First-principles data

At the MACE-MPA-0 (machine-learned potential) level, monoclinic Na2PdZnO4 (P2/m, no. 10) shows a polycrystalline shear modulus in the Voigt-Reuss-Hill approximation of 43.76 GPa, an E_VRH of 112.1 GPa, a ν_H of 0.281, a longitudinal sound speed in the polycrystalline material of 5.282 km s⁻¹, a S-wave velocity of the polycrystalline material of 2.914 km s⁻¹ and a Debye temperature derived from elastic moduli of 430.2 K.
At the MACE-MPA-0+D3(BJ) (machine-learned potential) level, orthorhombic Ca2BiAsO6 (Cmc21, no. 36) shows a polycrystalline shear modulus in the Voigt-Reuss-Hill approximation of 33.99 GPa, an E_VRH of 88.21 GPa, a ν_H of 0.298, a longitudinal sound speed in the polycrystalline material of 4.776 km s⁻¹, a S-wave velocity of the polycrystalline material of 2.563 km s⁻¹ and a Debye temperature derived from elastic moduli of 347.3 K.
According to r²SCAN, cubic Hf3SnO8 (P-43m, no. 215) has a polycrystalline shear modulus in the Voigt-Reuss-Hill approximation of 47.87 GPa, an E_VRH of 134.9 GPa, a C44 of 33.20 GPa, a ν_H of 0.408, a longitudinal sound speed in the polycrystalline material of 5.592 km s⁻¹ and a Debye temperature derived from elastic moduli of 334.3 K.
According to PET-OMat-S (machine-learned potential), orthorhombic Ru6CoRhAl8 (Cmmm, no. 65) has a polycrystalline shear modulus in the Voigt-Reuss-Hill approximation of 101.9 GPa, an E_VRH of 259.7 GPa, a frequency of the highest optical mode at Γ in the computed cell of 355.3 1/cm, a mixing enthalpy with respect to I4/mmm Ru3CoAl4 and I4/mmm Ru3RhAl4 of 0.952 meV atom⁻¹, a ν_H of 0.274 and a longitudinal sound speed in the polycrystalline material of 6.536 km s⁻¹.
According to PET-OMat-S (machine-learned potential), HfTi4MoSi4 (P4/m) has a polycrystalline shear modulus in the Voigt-Reuss-Hill approximation of 102.6 GPa, an E_VRH of 251.5 GPa, a C11 of 316.8 GPa, a C12 of 88.40 GPa, a C13 of 91.31 GPa and a C33 of 219.6 GPa.
According to HSE06, orthorhombic Y2SeSTe (Imm2, no. 44) has a polycrystalline shear modulus in the Voigt-Reuss-Hill approximation of 23.49 GPa, an E_VRH of 60.07 GPa, a mixing enthalpy with respect to Immm Y2Se2Te and Immm Y2S2Te of 12.20 meV atom⁻¹, a ν_H of 0.278, a longitudinal sound speed in the polycrystalline material of 4.150 km s⁻¹ and a S-wave velocity of the polycrystalline material of 2.300 km s⁻¹.
At the SevenNet-l3i5 (machine-learned potential) level, monoclinic RuCo2Ni2 (C2/m, no. 12) shows a polycrystalline shear modulus in the Voigt-Reuss-Hill approximation of 90.53 GPa, an E_VRH of 240.7 GPa, a ν_H of 0.329, a longitudinal sound speed in the polycrystalline material of 6.014 km s⁻¹, a S-wave velocity of the polycrystalline material of 3.034 km s⁻¹ and a Debye temperature derived from elastic moduli of 450.6 K.
At the HSE06 level, rhombohedral BaLaAsSe (R3m, no. 160) shows a polycrystalline shear modulus in the Voigt-Reuss-Hill approximation of 30.96 GPa, an E_VRH of 77.14 GPa, a C11 of 90.67 GPa, a C12 of 27.39 GPa, a C13 of 33.80 GPa and a C33 of 83.70 GPa.
At the PBEsol level, In4AsNSb2 (Pm) shows a polycrystalline shear modulus in the Voigt-Reuss-Hill approximation of 20.41 GPa, an E_VRH of 54.54 GPa, a frequency of the highest optical mode at Γ in the computed cell of 487.2 1/cm, a mixing enthalpy with respect to Pmc21 In2AsSb and Pmc21 In2NSb of 42.55 meV atom⁻¹, a ν_H of 0.336 and an empirical-model Hv of 3.083 GPa.
At the rVV10 level, trigonal In6TeS2Se3 (P3m1, no. 156) shows a polycrystalline shear modulus in the Voigt-Reuss-Hill approximation of 14.49 GPa, an E_VRH of 37.24 GPa, a C11 of 61.40 GPa, a C12 of 20.97 GPa and a C13 of 16.37 GPa.
According to MACE-MPA-0 (machine-learned potential), monoclinic K2PbSn2Se4 (C2/m, no. 12) has a polycrystalline shear modulus in the Voigt-Reuss-Hill approximation of 6.53 GPa, an E_VRH of 17.29 GPa, a ν_H of 0.324, a longitudinal sound speed in the polycrystalline material of 2.297 km s⁻¹, a S-wave velocity of the polycrystalline material of 1.173 km s⁻¹ and a Debye temperature derived from elastic moduli of 122.5 K.
According to MEAM (force field), monoclinic Co8Pt3 (C2/m, no. 12) has a polycrystalline shear modulus in the Voigt-Reuss-Hill approximation of 69.19 GPa, an E_VRH of 186.9 GPa, a ν_H of 0.351, a longitudinal sound speed in the polycrystalline material of 4.877 km s⁻¹, a S-wave velocity of the polycrystalline material of 2.338 km s⁻¹ and a Debye temperature derived from elastic moduli of 336.3 K.
At the PET-MAD-S 1.6 (machine-learned potential) level, hexagonal Na3Sr3AsSb2 (P-62m, no. 189) shows a polycrystalline shear modulus in the Voigt-Reuss-Hill approximation of 23.80 GPa, an E_VRH of 57.01 GPa, a C11 of 57.82 GPa, a C12 of 16.54 GPa, a C13 of 16.20 GPa and a C33 of 70.60 GPa.
At the PET-MAD-S 1.6 (machine-learned potential) level, hexagonal ScZr8 (P6/mmm, no. 191) shows a polycrystalline shear modulus in the Voigt-Reuss-Hill approximation of 50.89 GPa, an E_VRH of 127.0 GPa, a C11 of 170.2 GPa, a C12 of 61.22 GPa, a C13 of 24.35 GPa and a C33 of 195.3 GPa.
According to PBEsol, SrSnF6 (Fm-3m) has a polycrystalline shear modulus in the Voigt-Reuss-Hill approximation of 19.08 GPa, an E_VRH of 50.87 GPa, a C11 of 133.7 GPa, a C12 of 9.32 GPa and a C44 of 6.14 GPa.
According to PET-OMat-S (machine-learned potential), tetragonal NiAgCu2 (I4/mmm, no. 139) has a polycrystalline shear modulus in the Voigt-Reuss-Hill approximation of 41.83 GPa, an E_VRH of 114.1 GPa, a C11 of 168.3 GPa, a C12 of 122.6 GPa, a C13 of 127.6 GPa and a C33 of 167.6 GPa.
In the lab, LuPO4 (I41/amd) shows a shear modulus of 73.3 GPa (Hill average of elastic constants measured by Brillouin scattering) and a Young's modulus of 192.1 GPa (Hill average of elastic constants measured by Brillouin scattering). According to MACE-MPA-0 (machine-learned potential), tetragonal LuPO4 (P4/nbm, no. 125) has a polycrystalline shear modulus in the Voigt-Reuss-Hill approximation of 69.21 GPa, an E_VRH of 181.8 GPa, a C11 of 198.7 GPa, a C12 of 157.7 GPa, a C13 of 110.3 GPa and a C33 of 316.2 GPa.
According to r²SCAN, Zr2Pd2AlSb (I-42d) has a polycrystalline shear modulus in the Voigt-Reuss-Hill approximation of 59.86 GPa, an E_VRH of 155.4 GPa, a C11 of 195.8 GPa, a C12 of 96.08 GPa and a C13 of 94.37 GPa.
According to PET-OMat-S (machine-learned potential), HfZrTa2Si2 (I4mm) has a polycrystalline shear modulus in the Voigt-Reuss-Hill approximation of 72.01 GPa, an E_VRH of 187.1 GPa, a C11 of 212.0 GPa, a C12 of 173.2 GPa, a C13 of 78.86 GPa and a C33 of 314.0 GPa.
According to SevenNet-l3i5 (machine-learned potential), Sc4Rh3Cu (P4/mmm) has a polycrystalline shear modulus in the Voigt-Reuss-Hill approximation of 30.92 GPa, an E_VRH of 85.47 GPa, a C11 of 158.5 GPa, a C12 of 105.0 GPa, a C13 of 102.7 GPa and a C33 of 151.3 GPa.
At the PET-MAD-S 1.6 (machine-learned potential) level, orthorhombic ScSn2Ge (Cmcm, no. 63) shows a polycrystalline shear modulus in the Voigt-Reuss-Hill approximation of 31.71 GPa, an E_VRH of 80.99 GPa, a frequency of the highest optical mode at Γ in the computed cell of 211.8 1/cm, a ν_H of 0.277, a longitudinal sound speed in the polycrystalline material of 4.047 km s⁻¹ and a S-wave velocity of the polycrystalline material of 2.248 km s⁻¹.
According to PBEsol, monoclinic Cu2ZnSiS2Se2 (C2, no. 5) has a polycrystalline shear modulus in the Voigt-Reuss-Hill approximation of 33.54 GPa, an E_VRH of 88.60 GPa and a ν_H of 0.321.
According to PET-OMat-S (machine-learned potential), InGaS2 (C2/c) has a polycrystalline shear modulus in the Voigt-Reuss-Hill approximation of 8.17 GPa, an E_VRH of 20.73 GPa, a frequency of the highest optical mode at Γ in the computed cell of 363.6 1/cm, a ν_H of 0.268, a longitudinal sound speed in the polycrystalline material of 2.570 km s⁻¹ and a S-wave velocity of the polycrystalline material of 1.446 km s⁻¹.
According to LC-ωPBE, monoclinic ordered LiBa0.5Ca0.5Bi (C2/m, no. 12) has a polycrystalline shear modulus in the Voigt-Reuss-Hill approximation of 29.33 GPa, an E_VRH of 69.27 GPa, a ν_H of 0.181, a longitudinal sound speed in the polycrystalline material of 3.574 km s⁻¹, a S-wave velocity of the polycrystalline material of 2.231 km s⁻¹ and a Debye temperature derived from elastic moduli of 239.3 K.